## NaScTi2O6 in P4/mmm
GGA-PBE results
directionally averaged hole effective mass (harmonic mean): 1.166 m0

## Mg2SnSiN4 in C2, at 16 GPa
HSE06@PBE results
computed direct gap E_g,dir: 4.085 eV

## Ge3Si5 in No. 8, +1.5% uniaxial deformation along [100], cell otherwise fixed
PET-OMat-S (machine-learned potential) results
strain energy per atom: 2.427 meV per atom
σ_uniaxial (tensile > 0): 2.362 GPa

## Hg7S6Se in Imm2
HSE results
computed band gap: 0.24 eV

## Au3V3Zr2 in No. 193
GGA-PBE results
maximum local spin moment: 0.000 μ_B

## GeSnO4 in No. 149
LAK results
remark: doubtful: it includes the strain energy of another functional's geometry
formation energy: -1.65 eV per atom

## beta-tridymite SiO2 in P63/mmc, -0.8% uniaxial strain along [0001]
non-SCC DFTB (tight binding) results
remark: without LO-TO splitting
highest Γ-point phonon frequency: 1284 cm⁻¹
measured: unstrained SiO2 (rutile (stishovite), P42/mnm): highest zone-centre phonon 967 cm⁻¹ (Raman scattering)

## NiPtSi in No. 216
revPBE results
electronic DOS in a window of about ±0.2 eV centered on the Fermi energy: 0.514 states/eV per atom
average Fermi velocity: 5.584 10⁵ m/s